compound & symmetry & case & observed & method & remark & result \\
\hline
cinnabar HgTe & P3$_{1}$21 & at 1 gigapascals & HgTe (F-43m) at ambient pressure: volume = 33.70 Å³/atom (diffraction) & DFT (PBEsol) & - & mean atomic volume 29.0 Å³/atom \\
cubic BaZrO$_{3}$ & Pm-3m & at 1.5 gigapascals & BaZrO3 (Pm-3m) at ambient pressure: static permittivity = 40 (ceramic, at 7 GHz) & DFT (PBE) & doubtful & static ε$_{r}$ 74.3 \\
NaCl & - & - & NaCl (Fm-3m): highest zone-centre phonon = 164 cm⁻¹ (film, far-infrared transmission) & DFT (PBE) & without LO-TO splitting & maximum zone-center phonon frequency (no LO-TO splitting) 153 1/cm \\
willemite-II Si3N4 & I-43d & - & Si3N4 (phase not stated): static permittivity = 7.5 (300 K) & DFT (PBE) & - & static ε$_{r}$ 9.4 \\
NaSbF6 & Fm-3m & - & volume = 17.13 Å³/atom (diffraction) & MACE-MPA-0 (machine-learned potential) & - & mean atomic volume 20.1 Å³/atom \\
spinel CuTi$_{2}$S$_{4}$ & - & +2% (001) biaxial strain, out-of-plane dimension fixed & - & DFT (PBE) & doubtful & electronic DOS in a window of about ±0.4 eV centered on the Fermi energy 0.500 states/eV per atom \\
ScZr$_{3}$Al$_{12}$ & P4mm & - & - & MACE-MPA-0 (machine-learned potential) & - & ΔE$_{f}$ -0.46 eV/atom \\
LaFe2P2 & I4/mmm & - & - & DFT (PBEsol) & - & (ρλ)_c 7.849 10⁻¹⁶ Ω m² \\
Sn$_{4}$Si$_{4}$C$_{5}$Ge$_{3}$ & P3m1 & under biaxial strain of -1.2% in the (0001) plane & - & rev-vdW-DF2 & - & mean atomic volume 17.0 Å³/atom \\
Ta$_{3}$Ga & Cmmm & - & - & DFT (PBE) & - & mean atomic volume 17.6 Å³/atom \\
MoReSe4 & P-6m2 & at 2 GPa & - & PBE+D3(BJ) & - & ΔV/V -3.395 % \\
Bi$_{6}$TeSe$_{5}$ & P3m1 & under biaxial strain of -1.5% in the (0001) plane & - & PBE+D3(BJ) & - & lattice strain perpendicular to the (0001) planes 1.781 % \\
Si2GeSn & P3m1 & +2.4% biaxial strain in the (10-10) plane & - & DFT (PBE) & - & mean atomic volume 25.8 Å³/atom \\
ScSbGe$_{2}$Te$_{2}$ & P4mm & under biaxial strain of +1% in the (001) plane & - & PW91 & doubtful & electronic DOS in a window of about ±0.2 eV centered on the Fermi energy 0.510 states/eV per atom \\
CdFeO$_{2}$ & P4/mmm & - & - & DFT (PBEsol) & - & mean atomic volume 11.4 Å³/atom \\
HfNbCr2Mo4 & P4/mmm & on the lattice of HfNbW2Mo4 & - & rSCAN & doubtful: the average over energy may be far from the value at the Fermi level itself, and can even change the other way & electronic DOS in a window of about ±0.2 eV centered on the Fermi energy 0.730 states/eV per atom \\
ordered Mg$_{0.5}$Zn$_{0.5}$O & Pmn2$_{1}$ & - & - & DFT (PBE) & - & mean atomic volume 12.3 Å³/atom \\
PbSnO3 & P4mm & - & PbSnO3 (Fd-3m): band gap = 2.8 eV (powder, UV-vis diffuse reflectance) & HSEsol & - & calculated VBM–CBM gap 2.57 eV \\
GaAs & P6$_{3}$/mmc & - & GaAs (F-43m): density = 5.3 g/cm³ (298 K) & DFT (PBEsol) & - & length of lattice vector a 3.707 Å; unit cell dimension c 6.361 Å; calculated density 6.347 g/cm³; mean nearest-neighbor separation 2.666 Å; minimum distance from As to its nearest neighbors 2.666 Å; longest As–X distance (X = first-shell neighbor) 2.666 Å \\
TaPbSe$_{2}$S$_{2}$ & - & two-dimensional crystal & - & PW91 & - & electronic DOS in a window of about ±0.2 eV centered on the Fermi energy 0.421 states/eV per atom \\
Al2O2Te & I4/mmm & - & - & revTPSS & - & electronic DOS in a window of about ±0.2 eV centered on the Fermi energy 0.289 states/eV per atom \\
MgZn$_{5}$O$_{6}$ & R3 & under biaxial strain of -2% in the (0001) plane & - & vdW-DF-cx & - & harmonic average of the effective mass of holes over crystal directions 0.605 mₑ \\
WP & P-6m2 & fixed NbP cell & - & PET-OMat-S (machine-learned potential) & without LO-TO splitting & maximum zone-center phonon frequency (no LO-TO splitting) 333 1/cm \\
Ga$_{5}$AlP$_{6}$ & P3m1 & - & - & DFT (PBEsol) & - & length of lattice vector a 3.849 Å; unit cell dimension c 18.86 Å; calculated density 3.854 g/cm³; mean nearest-neighbor separation 2.356 Å \\
TiFe$_{2}$Co$_{2}$Ni$_{7}$ & P-4m2 & - & - & vdW-DF-cx & - & calculated VBM–CBM gap 0.00 eV \\
NbWO$_{5}$ & Amm2 & - & - & SevenNet-l3i5 (machine-learned potential) & without LO-TO splitting & maximum zone-center phonon frequency (no LO-TO splitting) 817 1/cm \\
HfTa2C3 & C2/m & +3% uniaxial strain along [010], other dimensions held & - & DFT (PBE) & - & electronic DOS in a window of about ±0.4 eV centered on the Fermi energy 0.292 states/eV per atom; strain-induced change in total energy 17.12 meV per atom; uniaxial stress (tension positive) 15.48 GPa \\
α-quartz SiO2 & P3221 & +1% biaxial strain in the (0001) plane & SiO2 (amorphous): electron mass = 0.5 m_e (film, tunnelling effective mass, thermally grown thin oxide, Fowler-Nordheim tunnelling) & DFT-LDA & - & m$_{e}$* 0.50 mₑ \\
InGa3As4 & P-43m & +1.2% biaxial strain in the (001) plane & In0.25Ga0.75As (alloy, F-43m): band gap = 1.18 eV (film, strained on GaAs, optical measurement) & DFT (PBEsol) & - & calculated VBM–CBM gap 0.00 eV \\
ordered Si$_{0.25}$Ge$_{0.75}$ & P3m1 & - & - & SevenNet-l3i5 (machine-learned potential) & - & wavenumber of the lowest-lying optical phonon at the Brillouin zone centre (negative if imaginary) 53.20 1/cm \\
ordered Si$_{0.5}$Ge$_{0.5}$ & R-3m & under biaxial strain of +1% in the (0001) plane & - & DFT (PBE) & - & mean atomic volume 22.5 Å³/atom \\
IrNi & Cmmm & - & - & SevenNet-l3i5 (machine-learned potential) & - & wavenumber of the lowest-lying optical phonon at the Brillouin zone centre (negative if imaginary) -89.34 1/cm \\